Calculated properties

formula, symmetry, system, measured, theory, remark, result
Co6Ta2B, #225, "C(B), 1 in 4", -, r²SCAN, "doubtful: the average over energy may be far from the value at the Fermi level itself, and can even change the other way", electron spin polarization in an energy window around EF -26.96 %
Cs2ZnCdAs2, P-4m2, -, -, PET-OMAD-S (machine-learned potential), -, ΘD (elastic) 170.3 K
Sn2Ag2La(100) surface, #139, 4.5 Å film, -, r²SCAN, doubtful, D(E) averaged from about 0.2 eV below to about 0.2 eV above EF 0.334 states/eV per atom
ordered K0.6Na0.4I, #71, "Te(I) (next to 4 K and 2 Na), 1 in 15", -, PBEsol, -, substitutional energy 2.7 eV
Mg2Ge2SbAs3, C2, -, -, PBEsol, -, electron effective mass 0.06 m₀
Zn2HgMgS4, #8, -, -, PBEsol+D3(BJ), doubtful: it includes the strain energy of another functional's geometry, E_form -0.8 eV/atom
copper antimony disulfide, #2, "Co(Cu) (2-fold site), 1 in 8", -, LDA, doubtful: it includes the strain energy of another functional's geometry, substitutional energy -0.4 eV
BiIn4Ag, #6, -, -, MACE-MPA-0 (machine-learned potential), -, B0 37 GPa
manganese selenide, #25, "Ag(Mn) (7-fold site), 1 in 12", -, r²SCAN, -, substitutional energy 1.6 eV
BaAu2InBi, I-4m2, -, -, HISS+SOC, -, calculated energy gap 0.0 eV
W5Mo3, Pmm2, "neutral Mo vacancy (next to 2 Mo and 6 W), 32-atom cell, W-rich", -, PBEsol, -, defect formation energy 3.5 eV
RuWHfC, #187, "Cr(W), 1 in 8", -, PBEsol, -, D(E) averaged from about 0.4 eV below to about 0.4 eV above EF 0.570 states/eV per atom
InY2La, #119, -, -, MACE-MPA-0 (machine-learned potential), -, B0 42 GPa
ReTl2Br6, #12, "nanosheet, 1 layer", -, HSEsol, not the ground state, electron affinity 4.4 eV
Co2Fe8Si, #12, -, -, HSE06, doubtful: it includes the strain energy of another functional's geometry, E_form -0.1 eV/atom
marshite (copper iodide), -, -, volume 29.08 Å³/atom (diffraction), BLYP, -, cell volume per atom 31 Å3/atom
CoCr2(110) surface, #139, 8.5 Å film, -, MEAM (force field), -, surface energy σ 2.0 J/m²
In2Pd7Ba3, #12, -, -, PET-MAD-S 1.6 (machine-learned potential), without LO-TO splitting, top zone-centre optical mode 195 cm⁻¹
Al2Ga4N5P, #8, -, -, optPBE-vdW, -, calculated electronic gap between occupied and empty levels 0.115 eV
chalcopyrite cadmium tin arsenide, -, "Rh(Cd), 1 in 8", -, r²SCAN, -, lattice constant a 6.137 Å; lattice constant c 11.88 Å; mean distance between the dopant and its 4 nearest neighbours 2.377 Å; relative change in volume per atom -1.579 %
CrB-type tantalum monoboride, -, "substitutional vanadium on the Ta site, 1 in 14", -, HSE06, -, D(E) averaged from about 0.4 eV below to about 0.4 eV above EF 0.182 states/eV per atom
AlWTi2(110) surface, #225, 8.9 Å film, -, EAM (force field), -, surface energy σ 1.4 J/m²
Al4GaAs2Sb3, #160, -, -, SCAN, -, calculated width of the largest electronic gap close to EF 0.494 eV; calculated electronic gap between occupied and empty levels 0.494 eV
Nb5S2(110) surface, #139, 7.1 Å film, -, SCAN+rVV10, -, electron work function 4.1 eV